First-principles data

Q: What does LDA give for Nb2Mo4IrPt in Pm (-1.6% uniaxial strain along [010])?
A: The lattice constant a is 5.000 Å, the lattice constant b is 4.886 Å, the lattice constant c is 5.012 Å, the density is 12.98 g/cm³, the mean distance to the nearest neighbour is 2.526 Å and the shortest distance from Pt to its first shell of neighbours is 2.728 Å.

Task: estimate the LDA result for ordered In0.5Ga0.5N in P3m1.
Answer: calculated smallest direct gap 0.333 eV
When In0.5Ga0.5N (alloy, wurtzite, P63mc) is measured, the band gap is 1.75 eV (film, 295 K, optical absorption).

Task: estimate the vdW-DF-cx result for SnAsF in P3m1 (pressurized to 2 GPa).
Answer: volume 20.2 Å³/atom

Q: What does PBE+D3(BJ) give for Pt2Se3Te in P-3m1?
A: The energy of formation is -0.37 eV/atom.

Q: What does vdW-DF give for willemite-II trisilicon tetranitride in I-43d?
A: The volume is 10.0 Å³/atom.
Experiment gives Si3N4 (P63/m) a volume of 10.39 Å³/atom (150 K, diffraction).

Q: What does MACE-MPA-0 (machine-learned potential) give for Ni in Fm-3m (-1.5% biaxial strain in the (111) plane)?
A: The volume is 10.7 Å³/atom.
When unstrained Ni (Fm-3m) is measured, the volume is 10.94 Å³/atom (diffraction).

Task: estimate the PBEsol result for ordered In0.375Ga0.25Al0.375P in Cm (-1.5% (001) biaxial strain).
Answer: calculated smallest direct gap 1.306 eV

Task: estimate the PBE result for In2GaAs2Sb in P-3m1 (-1.6% (0001) biaxial strain).
Answer: strain normal to the (0001) plane 1.933 %

Task: estimate the LAK result for ordered PbSn2Se1.5Te1.5 in P2/m (-1.2% (001) biaxial strain).
Answer: energy relative to the unstrained cell 1.946 meV/atom and mean in-plane stress, positive in tension -0.809 GPa

Q: What does PBE give for germanium(II) selenide (GeSe) in Ibam (pressurized to 2 GPa)?
A: The calculated band gap is 0.00 eV.
In experiments on GeSe (Pnma) at ambient pressure, the band gap is 1.0 eV (single crystal, optical absorption).

Q: What does PBEsol give for AgPd2Sn in Pmm2?
A: The density is 11.16 g/cm³, the mean distance to the nearest neighbour is 2.799 Å, the lattice constant a is 4.607 Å, the lattice constant b is 5.642 Å, the lattice constant c is 5.031 Å and the mean distance from the Pd site to its 12 nearest neighbours is 2.850 Å.

Q: What does PBE give for GaIn2BN4 in Cm (pressurized to 4 GPa)?
A: The volume is 12.0 Å³/atom.

Task: estimate the HSE06 result for ScInN2 in C2/m (+1% biaxial strain in the (001) plane).
Answer: calculated smallest direct gap 2.522 eV

Q: What does r2SCAN give for AgMnCrF6 in P321?
A: The largest spin moment on one atom is 4.610 μB.

Q: What does PBEsol give for Mo3InTe3 in P63/m (+1% biaxial strain parallel to (11-20), zero out-of-plane strain)?
A: The mean distance to the nearest neighbour is 2.827 Å, the shortest distance from Te to its first shell of neighbours is 2.794 Å and the longest distance from Te to its first shell of neighbours is 2.871 Å.

Q: What does GFN1-xTB (tight binding) give for ordered Si0.5Ge0.5 in P21/m (+2% biaxial strain parallel to (001), zero out-of-plane strain)?
A: The lowest optical phonon at the zone centre (negative if imaginary) is 73.17 cm⁻¹.

Q: What does r2SCAN give for Li2NiV3O10 in Pm?
A: The largest spin moment on one atom is 1.860 μB.

Q: What does r2SCAN give for WRuIr2O8 in Cmmm (-2% biaxial strain in the (100) plane)?
A: The volume is 10.6 Å³/atom.

Task: estimate the PET-OMat-S (machine-learned potential) result for CrV3O6 in R3.
Answer: volume 10.6 Å³/atom

Task: estimate the GLLB-SC result for B6N5P in R3 (-3.6% biaxial strain in the (0001) plane, other dimensions held).
Answer: calculated band gap 4.83 eV

Q: What does r2SCAN give for phenacite-type trigermanium tetranitride?
A: The calculated smallest direct gap is 2.667 eV.

Task: estimate the PBEsol result for rutile hafnium(IV) oxide in P42/mnm (+1.2% [100] uniaxial strain) (remark: without LO-TO splitting).
Answer: top optical phonon 794 cm-1
As measured, unstrained HfO2 (P21/c) has a highest zone-centre phonon of 773 cm⁻¹ (Raman scattering).

Q: What does HSE06@PBE give for PbCdSSe in R3m (+3% (11-20) biaxial strain)?
A: The calculated smallest direct gap is 1.499 eV.

Q: What does PBE give for ordered Co3P0.5As1.5 in Cmc21?
A: The lattice constant a is 3.478 Å, the lattice constant b is 11.89 Å and the lattice constant c is 11.91 Å.

Q: What does HSEsol give for ordered Ge0.75Si0.25 in R3m (+2.4% biaxial strain parallel to (11-20), zero out-of-plane strain) (remark: doubtful: the step to a band edge, which was taken from another method's bands, may not hold here)?
A: The calculated band gap is 0.58 eV.

Task: estimate the PBEsol result for MoIrCoNi in Pmmm (shear strain of +4.5% between the [100] and [001] directions).
Answer: density of states within about 0.2 eV of the Fermi level 1.102 states/eV per atom, mean Fermi velocity 2.438 10⁵ m/s, energy relative to the unstrained cell 11.53 meV/atom and shear stress 6.528 GPa

Q: What does PBEsol give for Zn2AsI in R3m (+2% biaxial strain parallel to (0001), zero out-of-plane strain)?
A: The mean distance to the nearest neighbour is 2.488 Å, the shortest distance from As to its first shell of neighbours is 2.348 Å and the longest distance from As to its first shell of neighbours is 2.449 Å.

Q: What does PBEsol give for Os in P63/mmc (-1% uniaxial strain along [11-20])?
A: The volume is 13.8 Å³/atom.
In experiments on unstrained Os (P63/mmc), the volume is 13.99 Å³/atom (diffraction).

Task: estimate the PBEsol result for VTa in R-3m.
Answer: volume 16.0 Å³/atom

Q: What does PET-MAD-S 1.6 (machine-learned potential) give for GePb3 in P-4m2 (remark: without LO-TO splitting)?
A: The top optical phonon is 182 cm-1.

Task: estimate the HSE06@PBE result for PbHg4S5 in Imm2 (-1% (100) biaxial strain).
Answer: calculated smallest direct gap 1.444 eV

Task: estimate the PBE result for tin(II) oxide (SnO) in Pmn21.
Answer: calculated smallest direct gap 2.026 eV
In the lab, SnO (P4/nmm) shows a smallest direct gap of 2.27 eV.